First-principles data

r²SCAN+D3(BJ) predicts that orthorhombic GaAl (Aem2, orthorhombic) (remark: doubtful: it includes the strain energy of another functional's geometry) has a ΔE<sub>f</sub> of 0.10 eV/atom.
GGA-PBEsol predicts that orthorhombic Ti<sub>3</sub>Sn(001) surface (Cmcm, orthorhombic) (9.4 Å thin film) has a work function Φ of 4.35 eV.
r²SCAN gives neutral hydrogen at an interstitial site (H<sub>i</sub>) in hexagonal NaPt<sub>3</sub>B (P6/mmm, hexagonal) (30-atom supercell, referenced to the pure elements) a formation energy E<sub>f</sub> of 0.19 eV.
LDA gives the (111) surface of antifluorite K2Se (Fm-3m) (4.3 Å film) a calculated band gap of 1.94 eV.
PET-OMat-S (machine-learned potential) predicts that orthorhombic TiWO<sub>5</sub>(100) surface (Pmn2<sub>1</sub>, orthorhombic) (9.5 Å thin film) has a surface energy γ of 0.71 J m-2.
GGA-PBEsol gives the (100) surface of GdNiSi (P4/nmm) (8.0 Å film) a surface energy γ of 1.50 J m-2.
GGA-PBEsol gives MoPt2-type VPt2 (Immm) a calculated band gap of 0.00 eV.
r²SCAN+D3(BJ) predicts that tantalum replacing hafnium (Ta<sub>Hf</sub>) (site 3 of 3) in trigonal Hf<sub>3</sub>S<sub>5</sub>Se (P3m1, trigonal) (1 of 12 replaced) (remark: doubtful: the moment doesn't fit the electron count, so bands are partly filled on this k-mesh) has a total magnetic moment per cell of 0.508 μB and a largest single-site spin moment (m<sub>max</sub>) of 0.263 μB.
r²SCAN+rVV10 predicts that a (010)-oriented surface of arsenopyrite (FeAsS) (8.4 Å thin film) (remark: doubtful: it includes the strain energy of another functional's geometry) has a surface energy γ of 1.58 J m-2.
GGA-PBEsol gives the (11-20) surface of MoP (P-6m2) (11.2 Å film) a work function Φ of 4.63 eV.
GGA-PBE gives Hf substituting for W in W2Mo3N5 (P-6m2) (25% Hf) a near-Fermi-level density of states (DOS, window half-width ≈ 0.4 eV) of 0.489 states/eV per atom.
r²SCAN gives mitrofanovite Pt<sub>3</sub>Te<sub>4</sub>(10-11) surface (10.4 Å thin film) a work function Φ of 4.98 eV.
GGA-PBE predicts that the (11-20) surface of LiCrPBr (P3m1) (5.3 Å film) (remark: doubtful: it includes the strain energy of another functional's geometry) has a surface energy γ of 0.59 J m-2.
r²SCAN gives monoclinic InGaAlN<sub>3</sub>(100) surface (P2<sub>1</sub>, monoclinic) (9.8 Å thin film) an ionization energy of 5.54 eV.
rev-vdW-DF2 predicts that a neutral fluorine-site vacancy (V<sub>F</sub>) in monoclinic H<sub>4</sub>SnN<sub>2</sub>F<sub>2</sub> (C2/m, monoclinic) (periodic cell with 36 atoms) (remark: doubtful: the moment doesn't fit the electron count, so bands are partly filled on this k-mesh) has a total magnetic moment per cell of 0.872 μB and a largest single-site spin moment (m<sub>max</sub>) of 0.260 μB.
optB88-vdW predicts that the (110) surface of cubic K3Sb (Fm-3m) (17.4 Å film) (remark: doubtful: it includes the strain energy of another functional's geometry) has a surface energy γ of 0.41 J m-2.
r²SCAN gives xenotime YPO<sub>4</sub> (I4<sub>1</sub>/amd, tetragonal) a cell volume per atom of 11.9 Å^3/atom. When it is measured, the volume is 11.94 Å³/atom (diffraction).
HSE06@PBE predicts that ZnTe(110) surface (10.9 Å thin film) has an electron affinity χ of 3.30 eV. In experiments on ZnTe (zincblende, F-43m), the electron affinity is 3.53 eV.
GGA-PBEsol gives trigonal Cd<sub>2</sub>PI(11-20) surface (P3m1, trigonal) (10.9 Å thin film) an electron affinity χ of 4.03 eV.
GGA-PBEsol gives orthorhombic Ti<sub>3</sub>MoN<sub>2</sub> (Imm2, orthorhombic) a near-Fermi-level density of states (DOS, window half-width ≈ 0.2 eV) of 0.686 states/eV per atom.
GGA-PBEsol predicts that a neutral aluminum-site vacancy (V<sub>Al</sub>) (next to 8 Al, 1 Nb and 3 Ti) in monoclinic TiNbAl<sub>6</sub> (C2/m, monoclinic) (24-atom supercell, referenced to the pure elements) has a formation energy E<sub>f</sub> of 2.80 eV.
r²SCAN predicts that a two-dimensional crystal of MoSeS has a calculated band gap of 1.64 eV.
revPBE predicts that CuAu-ordered Ga<sub>2</sub>SbAs has a calculated energy separation between the highest filled and lowest empty states of 0.000 eV.
SevenNet-0 (machine-learned potential) predicts that monoclinic SnGeSi<sub>6</sub>O<sub>16</sub> (C2, monoclinic) has a Voigt–Reuss–Hill shear modulus of 28.40 GPa, a Young's modulus (Voigt–Reuss–Hill average) of 51.44 GPa, a maximum zone-centre vibrational frequency of the computational cell of 1165 cm-1 and an E<sub>mix</sub> (ref. GeSi<sub>3</sub>O<sub>8</sub> and SnSi<sub>3</sub>O<sub>8</sub>, both C2) of 0.530 meV per atom.
AM05 predicts that the (10-10) surface of NiAs-type CrSb (P63/mmc) (10.1 Å film) has a near-Fermi-level density of states (DOS, window half-width ≈ 0.2 eV) of 0.570 states/eV per atom, a near-E<sub>F</sub> spin polarization of 31.50 % and a largest single-site spin moment (m<sub>max</sub>) of 3.135 μB.
GGA-PBEsol predicts that hexagonal TaVN<sub>2</sub>(11-20) surface (P-6m2, hexagonal) (8.5 Å thin film) has a mean nearest-neighbor separation of 2.032 angstrom, a distance between the top and bottom atomic planes of the slab of 7.072 angstrom and a shortest nearest-neighbor distance of 1.906 angstrom.
r²SCAN gives a two-dimensional crystal of monoclinic ZrTiTe<sub>4</sub> (P2/m, monoclinic) (1L nanosheet) a work function Φ of 4.90 eV.
GGA-PBEsol gives boron replacing carbon (B<sub>C</sub>) in orthorhombic Fe<sub>3</sub>C (Pnma, orthorhombic) (doped with 25% boron) a cell length a of 5.010 angstrom, a length of lattice vector b of 6.621 angstrom, a lattice constant c of 4.377 angstrom, a ⟨d⟩ from the doped site to its 6 NNs of 2.025 angstrom and a lattice volume change on a per-atom basis of 0.821 %.
MACE-MPA-0+D3(BJ) (machine-learned potential) predicts that a neutral oxygen-site vacancy (V<sub>O</sub>) in rhombohedral ZnCdC<sub>2</sub>O<sub>6</sub> (R-3, rhombohedral) (40-atom supercell, referenced to the pure elements) has a formation energy E<sub>f</sub> of 4.80 eV.
GGA-PBEsol gives a (001) slab of TiO<sub>2</sub> (about 9 Å thick, with sulfur in place of the outermost oxygen) a mean nearest-neighbor separation of 1.895 angstrom, a thickness excluding van der Waals radii of 9.219 angstrom and a nearest-neighbour separation between a substitutional atom and the host film of 2.283 angstrom.
SCAN gives MgO(001) surface (10.5 Å thin film) an ionization energy of 5.50 eV. In experiments on MgO (Fm-3m), the ionisation energy is 6.7 eV (MIES).
HSE06@PBE predicts that orthorhombic Bi<sub>2</sub>Se<sub>3</sub>(100) surface (Pnma, orthorhombic) (11.7 Å thin film) has a calculated direct band gap of 1.555 eV. Measurements on bulk Bi2Se3 (tetradymite type, R-3m) find a band gap of 0.28 eV.